| crystal | space group | system | method | remark | result | experiment |
|---|---|---|---|---|---|---|
| BaMg2O3 | Immm, no. 71 | - | GGA-PBEsol | - | volume 13 Å³/atom | - |
| C15 TiCo2 | Fd-3m | - | AM05 | - | energy of formation -0.3 eV/atom | - |
| InScGe2O7 | C2, no. 5 | - | r²SCAN+rVV10 | - | mean electron mass 0.38 m_e | - |
| Na3LuF6 | R3 | - | GGA-PBEsol | - | lowest optical phonon at the zone centre (negative if imaginary) 124.9 cm⁻¹; mean electronic relative permittivity 1.991; long-wavelength refractive index (mean over directions) 1.411; birefringence (extraordinary less ordinary index) -0.006 | - |
| YCoC2 | Amm2, no. 38 | - | GGA-PBEsol | without LO-TO splitting | top optical phonon 1323 cm-1 | - |
| Cd2Au3Si | R-3m, no. 166 | on the lattice of Cd2Ni3Si | GGA-PBEsol | without LO-TO splitting | top optical phonon 602 cm-1 | - |
| Be2SnGeAs4 | I-4, no. 82 | - | mBEEF | - | energy of formation -0.3 eV/atom | - |
| Rb2AgRhH6 | P-3m1, no. 164 | -3% biaxial strain in the (0001) plane | r²SCAN | - | lattice constant a 5.789 Å; lattice constant c 5.309 Å; density 4.179 g/cm³; mean distance to the nearest neighbour 1.975 Å; shortest distance from H to its first shell of neighbours 1.671 Å; longest distance from H to its first shell of neighbours 1.671 Å | - |
| NiAu7 | Fm-3m, no. 225 | - | SevenNet-l3i5 (machine-learned potential) | without LO-TO splitting | top optical phonon 168 cm-1 | - |
| Au2Ag3 | Immm, no. 71 | - | SevenNet-l3i5 (machine-learned potential) | - | volume 18 Å³/atom | - |
| Al2CTe | P-4m2, no. 115 | - | GGA-PBEsol | - | lowest optical phonon at the zone centre (negative if imaginary) 141.0 cm⁻¹ | - |
| In3AlP4 | Pm, no. 6 | - | revPBE0 | - | volume 25 Å³/atom | - |
| WRu3C4 | R3m, no. 160 | - | GGA-PBEsol | - | energy of formation 0.5 eV/atom | - |
| rhombohedral Bi2Te3 | R-3m | - | GFN1-xTB (tight binding) | - | volume 30 Å³/atom | volume = 33.95 Å³/atom (diffraction) |
| NaRhS2 | P-3m1, no. 164 | +1% uniaxial strain along [11-20] | GGA-PBEsol | doubtful | mean electronic relative permittivity 11.51; long-wavelength refractive index (mean over directions) 3.393 | - |
| NiAs-type scandium monotelluride | - | +1.5% uniaxial strain along [11-20] | r²SCAN | doubtful | mean Fermi velocity 2.882 10⁵ m/s | - |